Computed values

Q: What does rev-vdW-DF2 give for Bi2PTe3I2Br in Cm?
A: The volume is 35.2 Å³ per atom.

Task: estimate the DFT (r2SCAN) result for LuCu4Sc3O4Se4 in P4mm.
Answer: ρ 6.51 g/cm^3, E_compound − E_competing phases 58 meV per atom and energy of cohesion 5.37 eV/atom

Task: estimate the Boltzmann equation in PET-MAD, on a structure that the potential relaxed and DFT didn't result for PtHfO4 in Cmmm (temperature: 300).
Answer: proportion of lattice thermal conductivity due to interband phonon tunnelling at 300 K (Boltzmann transport, machine-learned interatomic potential) 0.31 %, fractional four-phonon scattering rate Γ_4/Γ_tot of heat-carrying phonons at 300 K from the Boltzmann transport equation (BTE) using an ML interatomic potential 4.5 %, phonon mean free path at which the normalized cumulative κ_L reaches 0.5 (BTE with an MLFF, T = 300 K) 106.0 nm, lattice contribution to the a-axis thermal conductivity at 300 K (MLFF + BTE) 34.21 W/(m·K), κ_lat along the b axis at 300 K from the phonon Boltzmann equation with a machine-learned potential 25.68 W/(m·K) and phonon thermal conductivity along the c axis at 300 K from the BTE with an ML potential 62.10 W/(m·K)

Q: What does the Bethe-Salpeter equation (on r2SCAN's bands, from G0W0's gap) give for Nd2AlTiO5N in P21/m (gap: G0W0) (remark: 4f levels left out)?
A: The calculated first bright exciton energy (based on the G0W0 gap) is 3.33 eV.

Q: What does r2SCAN+U give for the (100) surface of Zn2Ni3O8 in P4332 (NSP calculation) (remark: may be polar)?
A: The surface energy per unit area is 1.49 J/m².

Q: What does MPB, on r2SCAN with the gap of HSE06 give for Sr3Ca2LuAlSn5O18 in P21/m?
A: The short-wavelength limit of anomalous group-velocity dispersion in a waveguide is 585 nm.

Task: estimate the hybrid DFT (HSE06) result for Cd(NH3)2Cl2 in Cmm2.
Answer: calculated energy gap 5.09 eV

Q: What does DFT (r2SCAN) give for Au2In3 in P-3m1?
A: The logarithmic moment ω_log of the Eliashberg spectral function at the r2SCAN level is 4.4 meV, the London penetration depth λ_L in the clean limit is 35 nm, the clean-limit coherence length (r2SCAN) is 553 nm, the Fermi-surface variation of the superconducting energy gap Δ calculated with r2SCAN is 29 % and the λ_ep⟨(ħω)²⟩ with the r²SCAN functional is 43 meV².

Q: What does hybrid DFT (HSE06) give for Al2SnO5 in P2/m?
A: The calculated energy gap is 4.82 eV.

Q: What does hybrid DFT (HSE06) give for LaDyTi2O5S2 in C2/m (remark: 4f levels left out)?
A: The calculated min. direct gap is 2.01 eV and the calculated fundamental gap including spin–orbit effects is 1.96 eV.

Measurements on Cu2HgSnSe4 (tetragonal, I-42m) find a band gap of 0.17 eV.
Task: estimate the r2SCAN+rVV10 result for Cu2HgSnSe4 in P-4m2.
Answer: calculated energy gap 0.00 eV

Q: What does DFT (r2SCAN) give for the (150) surface of Sc3SiSe2 in Immm?
A: The E_vac − E_F is 3.34 eV.

Task: estimate the r2SCAN, for the best-conducting or the mean polarisation result for K3BaSi8 in P6/mmm.
Answer: lowest plasmon energy (best-conducting or mean polarization) 2.01 eV

Measurements on Dy2O3 (Ia-3) find a band gap of 5.0 eV.
Q: What does hybrid DFT (HSE06) give for Dy2O3 in R-3c (remark: 4f levels left out)?
A: The calculated min. direct gap is 6.01 eV.

In experiments on HfO2 (Pbca), the volume is 11.04 Å³/atom (diffraction).
Task: estimate the DFT (r2SCAN) result for HfO2 in Pbca.
Answer: volume 13.1 Å³ per atom

Task: estimate the DFT (r2SCAN) result for the (10-11) surface of YMg4Al7C8 in P3m1.
Answer: surface energy per unit area 1.62 J/m²

Task: estimate the r2SCAN+U result for Fe5O6 in P21/c.
Answer: formation energy per atom -1.53 eV/atom

Q: What does strained cells' levels (r2SCAN, without spin-orbit coupling) give for Na2AuP in Cmcm (temperature: 600, bands: hse06, carriers: electrons, doping: 19)?
A: The deformation potential constant E_1 for electrons is 1.8 eV.

Q: What does hybrid DFT (HSE06) give for Cu2ZnSiSeS3 in Cm?
A: The formation energy per atom is -0.66 eV/atom.

Q: What does Boltzmann equation in PET-MAD, on a structure that the potential relaxed and DFT didn't give for CuPd2O3 in P42/mmc (temperature: 300)?
A: The fractional four-phonon scattering rate Γ_4/Γ_tot of heat-carrying phonons at 300 K from the Boltzmann transport equation (BTE) using an ML interatomic potential is 8.1 %, the phonon mean free path at which the normalized cumulative κ_L reaches 0.5 (BTE with an MLFF, T = 300 K) is 120.9 nm, the lattice contribution to the a-axis thermal conductivity at 300 K (MLFF + BTE) is 27.65 W/(m·K), the κ_lat along the b axis at 300 K from the phonon Boltzmann equation with a machine-learned potential is 27.65 W/(m·K) and the phonon thermal conductivity along the c axis at 300 K from the BTE with an ML potential is 37.87 W/(m·K).

Q: What does isotropic Eliashberg theory in r2SCAN give for TiAlB4 in P6/mmm?
A: The isotropic Eliashberg T_c (r2SCAN) is 0.0 K.

Q: What does hybrid DFT (HSE06) give for NaReN2 in P63/mmc (temperature: 300)?
A: The BTE-predicted c-direction phonon thermal conductivity κ_ph at 300 K in HSE06 is 8.43 W/(m·K).

Task: estimate the r2SCAN+U result for La5W2O12 in C2/m.
Answer: shear modulus G 60 GPa and modulus of elasticity 159 GPa

Task: estimate the r2SCAN+rVV10 result for CsGa5Sb6 in P42/nnm.
Answer: formation energy per atom -0.26 eV/atom

Q: What does Boltzmann equation in r2SCAN+rVV10 give for Cs2Hg2CdGeTe6 in C2/c (temperature: 300)?
A: The mean phonon Γ/ω at 300 K (r2SCAN BTE) is 13.90 %.

Task: estimate the DFT (r2SCAN) result for the (111) surface of Zr2NbAl in Cmcm.
Answer: surface energy per unit area 1.99 J/m²

Q: What does r2SCAN+rVV10 give for the (116) surface of AgCuMgGeTe4 in I-4?
A: The surface energy per unit area is 0.52 J/m².

Q: What does HSE06 with spin-orbit coupling give for MgTeSe in Pmn21?
A: The calculated energy gap is 1.09 eV.

Task: estimate the DFT (r2SCAN) result for the (01-12) surface of TiV2N3 in R-3m.
Answer: E_vac − E_F 3.52 eV

Q: What does DFT (r2SCAN) give for Be6SiO8 in P-42m?
A: The shear modulus G is 137 GPa and the modulus of elasticity is 333 GPa.

Task: estimate the AMSET without the carriers' screening of phonons (r2SCAN's bands fitted to HSE06's, with spin-orbit coupling) result for Sn2SbTe2 in R3m (temperature: 300, bands: hse06, carriers: electrons, doping: 19).
Answer: Seebeck coefficient calculated with AMSET at 300 K and an electron concentration of 10¹⁹ cm⁻³ -156 uV/K, AMSET power factor at 300 K and optimal electron doping 33.7 μW/(cm K²), AMSET-calculated best-axis power factor (PF) at 300 K, maximized over electron concentration 47.9 μW/(cm K²), AMSET n-type PF_best/PF_worst at 300 K and the optimal doping for the best axis 2.1 and peak dimensionless figure of merit for electron carriers at 300 K with an assumed phonon thermal conductivity κ_ph 0.55

Task: estimate the hybrid DFT (HSE06) result for PbLuCuSe2S in Pnma.
Answer: volume 23.3 Å³ per atom